* anatase TiO2: LDA V/N 11.0 Å3/atom [experimental value: volume 11.36 Å³/atom (diffraction)]
* bismoclite (BiOCl), under uniaxial strain of +4.5% in the [110] direction: revPBE+D3(BJ) V/N 19.0 Å3/atom [experimental value: unstrained BiOCl (P4/nmm): volume 18.49 Å³/atom (293 K, diffraction)]
* paraelectric Nb2Bi2PbO9: PET-OMAD-S+D3(BJ) (machine-learned potential) V/N 13.1 Å3/atom [experimental value: volume 13.78 Å³/atom (diffraction)]
* Ge3Si (P3m1, trigonal), -2.25% (0001) biaxial strain: GFN1-xTB (tight binding) V/N 22.9 Å3/atom
* Cu3SbSe4 (R3m, rhombohedral), under 1.5 GPa: PBE V/N 22.9 Å3/atom [experimental value: Cu3SbSe4 (I-42m) at ambient pressure: volume 22.59 Å³/atom (diffraction)]
* wurtzite GaN (P63mc), +2.4% biaxial strain in the (11-20) plane: PBEsol V/N 11.8 Å3/atom [experimental value: unstrained GaN (P63mc): volume 11.52 Å³/atom (diffraction)]
* triclinic Al11Mn4: PET-OMat-S (machine-learned potential) V/N 14.0 Å3/atom [experimental value: volume 14.45 Å³/atom (diffraction)]
* SnSi4Ge5 (R3m), -1.6% uniaxial strain along [0001]: PBEsol V/N 22.4 Å3/atom
* WSiO4 (F-43m), at 1.5 GPa: MACE-MPA-0 (machine-learned potential) V/N 23.2 Å3/atom
* Zn5CdS6 (R3m, rhombohedral), under uniaxial strain of +1% in the [0001] direction: PBEsol V/N 20.2 Å3/atom
* high quartz (SiO2), +1.6% (0001) biaxial strain: non-SCC DFTB (tight binding) V/N 13.2 Å3/atom [experimental value: unstrained SiO2 (P6222): volume 13.23 Å³/atom (diffraction)]
* Al6Cu3Mn2Re (C2/m, monoclinic), under uniaxial strain of +4.5% in the [001] direction: PBE V/N 13.8 Å3/atom